Calculated properties

PBEsol predicts that RuCoNiSi6 in P3m1 has a volume of 13 A^3/atom.
PBE gives CaPd2Ge2 in I4/mmm a volume of 19 A^3/atom.
SevenNet-l3i5 (machine-learned potential) predicts that Pd3Bi2O2 in R-3m has a volume of 19 A^3/atom.
r2SCAN predicts that ordered Hg0.5Zn0.5Te in P-4m2 has a volume of 32 A^3/atom.
PBE gives SnCdTeSe in C2 a volume of 29 A^3/atom.
PET-OMat-S (machine-learned potential) predicts that YF3 in R-3c (remark: doubtful) has a volume of 21 A^3/atom. In the lab, YF3 (Pnma) shows a volume of 11.95 Å³/atom (diffraction).
PET-OMat-S (machine-learned potential) predicts that zircon-type HfSiO4 has a volume of 11 A^3/atom. In experiments on it, the volume is 10.73 Å³/atom (diffraction).
PBEsol predicts that YLiSi in P-62m (-3.6% isotropic strain within the (0001) plane) has a volume of 19 A^3/atom.
MACE-MPA-0+D3(BJ) (machine-learned potential) predicts that cubic HfO2 has a volume of 11 A^3/atom. In experiments on it, the volume is 11.15 Å³/atom (diffraction).
rev-vdW-DF2 gives orthorhombic GeSe a volume of 24 A^3/atom. In the lab, it shows a volume of 22.57 Å³/atom (diffraction).
PET-MAD-S 1.6 (machine-learned potential) predicts that LiMgN in Pnma (-4.5% biaxial strain in the (100) plane) has a volume of 10 A^3/atom.
PET-OMat-S (machine-learned potential) predicts that Co4HfZrSi4 in C2/m (under uniaxial strain of -0.75% in the [001] direction) has a volume of 13 A^3/atom.
PW91 predicts that Li2AgAl3O6 in C2/m has a volume of 10 A^3/atom.
r2SCAN gives HfGe3O8 in Cmmm (-1.2% isotropic strain within the (001) plane) a volume of 10 A^3/atom.
PBEsol predicts that SrCaNi4As4 in C2/m has a volume of 17 A^3/atom.
r2SCAN gives Sr2ZrTiO6 in I4/m (under uniaxial strain of +1% in the [001] direction) a volume of 13 A^3/atom.